Computed values

lacunar spinel GaV4S8 (F-43m)
functional: LAK
unit-cell edge length a: 9.832 Å
observed: a = 9.661 Å (300 K, X-ray powder diffraction)

mcconnellite (CuCrO2)
functional: revPBE+D3
unit-cell edge length a: 2.918 Å
unit-cell edge length c: 17.415 Å
observed: a = 2.977, c = 17.111 Å (delafossite)

MgAl2O4 spinel (Fd-3m)
functional: BLYP
bulk elastic modulus: 175 GPa
observed: bulk modulus = 202 GPa (spinel, adiabatic)

orthorhombic Eu3In2P4 (Pnnm)
functional: BEEF-vdW
ΔH_f: -0.9 eV/atom

beta-FeSi2
functional: revPBE+D3
magnetic moment per atom: 0.0 μ_B/atom

monoclinic perovskite BiMnO3 (C2/c)
functional: GGA-PBEsol
remark: without LO-TO splitting
highest phonon wavenumber at q = 0 (without LO–TO splitting): 527 1/cm
observed: highest zone-centre phonon = 637.4 cm⁻¹ (300 K, Raman scattering)

triclinic AgBiP2S6 (P-1)
functional: GGA-PBE
remark: it relaxed far from the starting structure
computed band-gap energy: 1.3 eV
observed: band gap = 1.7 eV (powder, 295 K, diffuse reflectance)

tetragonal TbB4 (P4/mbm)
functional: vdW-DF-cx
ΔH_f: -0.6 eV/atom

monoclinic B4C (Cm)
functional: HSEsol
remark: in the model cell's axes, which needn't be the real crystal's
elastic constant C11: 531 GPa
elastic constant C12: 108 GPa
elastic constant C13: 99.2 GPa
elastic constant C33: 594 GPa
elastic constant C44: 216 GPa
elastic constant C66: 201 GPa

Lu5Si3 (P63/mcm)
functional: r2SCAN+D4
ΔH_f: -0.8 eV/atom

monoclinic SmNbO4
functional: r2SCAN0
ε_∞: 4.05

calcite CaCO3 (R-3c)
functional: PBE0
bulk elastic modulus: 79 GPa
observed: bulk modulus = 76.8 GPa (calcite, isotropic polycrystal average)

paraelectric CsH2PO4
functional: HSE
T_Debye: 231 K

brucite Mg(OH)2 (P-3m1)
functional: HSEsol
remark: without LO-TO splitting
highest phonon wavenumber at q = 0 (without LO–TO splitting): 3864 1/cm
observed: highest zone-centre phonon = 3698 cm⁻¹ (brucite, A2u O-H stretching mode, IR-active)

monoclinic Ba6BiB3S12 (P2_1/c)
functional: AM05
unit-cell edge length a: 12.864 Å
unit cell dimension b: 21.022 Å
unit-cell edge length c: 8.384 Å
lattice angle β: 101.83 deg

L12 LaPd3 (Pm-3m)
functional: GGA-PBEsol
ΔH_f: -0.8 eV/atom